Calculated properties

With r2SCAN+rVV10 on rescaled PBEsol geometries, we obtain for the (1 1 -1)-oriented surface of WSi<sub>2</sub> (tungsten disilicide) (C11b structure, unreconstructed, vicinal to (110), lowest-energy edge termination in PBEsol at midway chemical potentials, whose least coordinated atom is Si with 5 neighbours, with 1 more Si atom per period than the crystal and its terraces would have) (remark: not checked against measurements) a work function of 4.41 eV. With r2SCAN+rVV10, we obtain for Ti(0001) under 3% of biaxial compression (remark: the clean slab's structure differs between functionals) a work function of 4.09 eV. Calculations on a (1 0 1)-oriented surface of tetragonal Al<sub>3</sub>Ti (titanium trialuminide) (space group I4/mmm) (outer planes as cut: Al/Ti/Al/Al at depths of 0.0/0.9/1.8/2.6 Å, axes: 3.8 × 3.8 × 8.6 Å) with optB88-vdW//rev-vdW-DF2 (remark: not checked against measurements) yield a work function of 4.52 eV. Calculations on a (2 0 1)-oriented surface of orthorhombic RhSi (rhodium silicide) (space group Pnma) (outer planes as cut: Rh/Si/Si/Rh at depths of 0.0/0.3/0.7/1.1 Å, axes: 5.6 × 3.1 × 6.4 Å) with rev-vdW-DF2 (remark: not checked against measurements) yield a work function of 4.83 eV. Calculations on a (0 0 1)-oriented surface of orthorhombic HfSi (hafnium monosilicide) (space group Pnma) (outer planes as cut: Si/Hf/Hf/Si at depths of 0.0/0.1/1.4/1.5 Å, axes: 6.9 × 3.8 × 5.2 Å) with RPBE//rev-vdW-DF2 (remark: not checked against measurements) yield a work function of 3.93 eV. With r2SCAN, we obtain for the (10-10) surface of Ru (space group P63/mmc) (16.4 Å slab, relaxed in the 1×1 cell, cut between atomic planes 1.56 Å apart) (remark: r2SCAN probably overstates the clean faces' magnetism) a work function of 4.75 eV. Experiment gives Ru (hcp, P63/mmc) a work function of 5.14 eV (single crystal, (10-10) face). Calculations on bare θ-TaN(0001), ending in Ta with r2SCAN on r2SCAN+rVV10 geometries yield a work function of 5.14 eV. With r2SCAN+rVV10 on rescaled PBEsol geometries, we obtain for the (6 5 -1)-oriented surface of cubic NiAl (nickel monoaluminide) (space group Pm-3m) (unreconstructed (110) vicinal) (remark: not checked against measurements) a work function of 4.75 eV. Calculations on Ta(110) with Ni on 1/4 of the lattice sites of the first layer with PBEsol (remark: the added element's arrangement is assumed) yield a work function of 4.45 eV. With optB88-vdW//rev-vdW-DF2, we obtain for a (2 1 0)-oriented surface of cubic RuAl (ruthenium aluminide) (space group Pm-3m) (outer planes as cut: Al/Ru/Al/Ru at depths of 0.0/0.7/1.3/2.0 Å) (remark: not checked against measurements) a work function of 4.48 eV. Calculations on a (11-26)-oriented surface of hexagonal Co (cobalt) (space group P6<sub>3</sub>/mmc) (unreconstructed (0001) vicinal) with RPBE on rescaled PBEsol geometries (remark: not checked against measurements) yield a work function of 4.12 eV. When Co (hcp, P63/mmc) is measured, the work function is 5 eV. Calculations on a (1 1 0)-oriented surface of orthorhombic IrSi (iridium monosilicide) (space group Pnma) (outer planes as cut: Ir2/Si/Si/Ir2 at depths of 0.0/0.5/0.9/1.4 Å, axes: 5.6 × 3.3 × 6.3 Å) with r2SCAN+rVV10//rev-vdW-DF2 (remark: not checked against measurements) yield a work function of 4.90 eV. As measured, IrSi (Pnma) has a work function of 5.08 eV (photoemission in UHV).